DFT (PBE) gives B6N5P [Cm, monoclinic] (+1.2% biaxial strain parallel to (001)) a lattice parameter a of 10.14 Å, a cell parameter along the b axis of 2.697 Å, a unit cell dimension c of 6.416 Å, a mass density of 3.271 g cm⁻³, an avg. NN distance rNN of 1.611 Å and a shortest P–neighbor distance in the first coordination shell of 1.805 Å.

SCAN predicts that diamond-cubic Ge [Fd-3m] (remark: doubtful: the gap is so narrow that the bands may be crossed or inverted) has a theoretical lowest direct bandgap of 0.061 eV.

PBE+D3(BJ) predicts that CuO [P6_3/mmc, hexagonal] (at 2 GPa) has a V/N of 12.0 Å³ per atom. In the lab, CuO (C2/c) at ambient pressure shows a volume of 10.11 Å³/atom (diffraction).

DFT (r2SCAN) gives hexagonal TiB2 (-2% biaxial strain parallel to (11-20)) a density of electronic states g(E) within roughly 0.2 eV on either side of the Fermi level of 0.116 states/eV per atom, a total energy per atom referenced to zero strain of 14.97 meV/atom and an average in-plane normal stress (+ tensile, − compressive) of -14.26 GPa.